ScNbInC (P63mc), neutral Nb on the In site (Nb_In), 32-atom cell, from the pure elements / DFT (LDA) (remark: doubtful: it includes the strain energy of another functional's geometry) / formation energy: 2.2 eV
BaPtP (P213), substitutional S impurity at the P site (S_P), 1 in 8 / r2SCAN+rVV10 / near-Fermi-level density of states (DOS, window half-width ≈ 0.4 eV): 0.392 states/eV per atom
BiSb3Te6 (Pm) / PBEsol+D3 (remark: doubtful: it includes the strain energy of another functional's geometry) / enthalpy of formation: -0.2 eV atom⁻¹
Ge5Si3C2 (Cm) / PET-MAD-S 1.6 (machine-learned potential) / min. optical phonon freq. at Γ (imag. as negative): 90.02 cm⁻¹
WS2, substitutional vanadium impurity at the W site in a sheet, 14.3% V / DFT (LDA) / WF: 5.9 eV
TaAsP, (100) film, about 12 Å thick (on the ordered crystal's own axes), with Bi for the outermost As / RPBE (remark: doubtful: the average over energy may be far from the value at the Fermi level itself, and can even change the other way) / near-Fermi-level density of states (DOS, window half-width ≈ 0.2 eV): 0.310 states/eV per atom
BAl3As4 (Amm2), Zn at the B position, site fraction 1/4 / DFT-PBE / calculated maximum gap around the Fermi energy: 0.836 eV / calculated HOMO-LUMO energy gap ΔEHL: 0.000 eV
InGaSe2 (Pm), sheet, 2 layers / PBE+D3(BJ) / ionization energy: 5.6 eV
Sb4Se3Te3 (C2/m), sheet, 1 layer / r2SCAN+D3(BJ) / energy of cleavage: 0.3 J/m2
(100)-oriented orthorhombic MoGe2 surface, 9.5 Å film / DFT-PBEsol / WF: 4.8 eV
K2TaNbO6 (P4/mmm), neutral H at an interstitial site (H_i), 30-atom cell / DFT-PBEsol (remark: doubtful: the moment doesn't fit the electron count, so bands are partly filled on this k-mesh) / M_tot per cell: 0.541 Bohr magnetons / maximum local spin moment: 0.316 Bohr magnetons
CdZnO2 (P3m1), neutral Cd self-interstitial (Cd_i), 36-atom cell / DFT-PBEsol / largest host-atom relaxation distance: 2.171 Å
(110)-oriented MgO surface (Fm-3m), 7.4 Å film / DFT (r2SCAN) / ionization energy: 4.8 eV; vs measured: MgO (Fm-3m): ionisation energy = 6.7 eV (MIES)
Ta2NbSi6 (C222) / SevenNet-l3i5 (machine-learned potential) / G_VRH: 82.50 GPa / E_VRH: 214.8 GPa / Poisson's ratio (Voigt–Reuss–Hill average): 0.302 / polycrystalline longitudinal sound velocity: 6.097 km s⁻¹ / transverse acoustic velocity vT in polycrystalline form: 3.249 km s⁻¹ / Debye temperature from elastic wave velocities: 441.0 K
zincblende GaSb (F-43m) / HSE06@PBE / calculated Eg: 1.0 eV; vs measured: band gap = 0.7 eV (zincblende, 300 K)
(100)-oriented AgNiIn surface (I4mm), 7.9 Å film / DFT (LDA) / WF: 4.3 eV
lautite (CuAsS), (010) surface, 7.7 Å film / PBE+D3(BJ) (remark: doubtful: it includes the strain energy of another functional's geometry) / surface energy: 0.7 J/m2
Ta3NbN4O4 (Cm) / SevenNet-0 (machine-learned potential) / enthalpy of formation: -1.9 eV atom⁻¹
Al2SeS (R3m) / PBE+rVV10L / calculated direct band gap: 2.409 eV
(100)-oriented MoMn surface (Cmmm), 6.2 Å film / DFT-PBE / WF: 3.9 eV
(010)-oriented LaBa2TaO6 surface (C2/m), 6.1 Å film / DFT-PBEsol / mean nearest-neighbour distance: 2.134 Å / slab thickness d between the centres of the outermost atoms: 4.858 Å / minimum interatomic distance: 1.861 Å
L10 NiCu, substitutional Pt impurity at the Cu site (Pt_Cu), 1 in 16 / DFT-PBEsol (remark: doubtful: it includes the strain energy of another functional's geometry) / substitution energy: -0.5 eV
Sn3Ag4In5 (Cm) / DFT (r2SCAN) / mean interatomic distance between tin and its 9 nearest neighbouring atoms: 3.220 Å
(11-20)-oriented Ga2AlPAs2 surface (P3m1), 4.0 Å film / HSE06@PBE / calculated Eg: 2.5 eV
SnGeO4 (Pmn21), (100) surface, 7.7 Å film / DFT-PBE / CBM depth below vacuum: 6.3 eV
(11-20)-oriented Ti2Pt2GeSi surface (R3m), 6.2 Å film / DFT (r2SCAN) / WF: 4.3 eV
LiC (Immm), substitutional Ca impurity at the Li site (Ca_Li), under -1% of biaxial strain in the (001) plane, 1 in 32 / DFT-PBEsol (remark: doubtful: it includes the strain energy of another functional's geometry) / substitution energy: 0.5 eV
As2SSe2, substitutional P impurity at the S site (P_S) (1-fold site) in a sheet, 25% P / rSCAN (remark: doubtful) / WF: 5.1 eV
RuPtCu2Al8 (C222), neutral Pt on the Cu site (Pt_Cu) (next to 8 Al and 2 Ru), 36-atom cell / rSCAN / near-Fermi-level density of states (DOS, window half-width ≈ 0.4 eV): 0.386 states/eV per atom
(110)-oriented Pb3SnSeTe3 surface (P4/mmm), 9.7 Å film / DFT-PBE / surface energy: 0.2 J/m2
tetragonal AgGaS2, neutral Ga-site vacancy (V_Ga), 32-atom cell, from the pure elements / DFT-PBE / formation energy: 4.3 eV
CdAl4 (R-3m) / SevenNet-0 (machine-learned potential) / compression modulus: 62 GPa